Calculated properties

NaInSe2 in R-3m was studied in DFT (PBE), where its atomic volume equals 25 A^3/atom. In the lab, NaInSe2 (R-3m) shows a volume of 23.79 Å³/atom (diffraction).
YNiSi2 in Cmcm was studied in r2SCAN meta-GGA, where its atomic volume equals 16 A^3/atom.
Cs2Co5O10 in C2/m was studied in r2SCAN+U, where its atomic volume equals 16 A^3/atom.
B-type Nd2O3 in C2/m was studied in r2SCAN meta-GGA, where its atomic volume equals 16 A^3/atom. Measurements on Nd2O3 (P321) find a volume of 15.35 Å³/atom (diffraction).